Calculated properties

At the PBEsol+D3(BJ) level, triclinic MgZnCl4 [P-1] shows a calculated band gap of 4.27 eV.
At the HSE06@PBE level, Cd2SnO4 [Pbam] shows a calculated band gap of 1.99 eV.
At the DFT (r2SCAN) level, the (0001) surface plane of trigonal CaMg2Bi2 [P-3m1] (22.8 Å film) shows a calculated band gap of 1.21 eV.
According to HSE06@PBE, orthorhombic PbO has a calculated band gap of 2.99 eV. In experiments on it, the band gap is 2.8 eV (massicot).
At the HSE06@PBE level, a sheet of rhombohedral BN (2 layers) shows a calculated band gap of 5.71 eV. When BN (R3m) is measured, the optical gap is 6.15 eV (film, 1 layer, 4 K, deep-UV reflectance contrast).
According to HSE06@PBE, the (11-20) surface plane of trigonal ZnSiN2 [P3m1] (7.6 Å film) has a calculated band gap of 2.52 eV.
According to DFT (r2SCAN), the (010) surface of SnSiO4 [Cmmm] (13.0 Å film) has a calculated band gap of 2.25 eV.
According to revTPSS, hexagonal Si3As3N [P63/m] has a calculated band gap of 0.33 eV.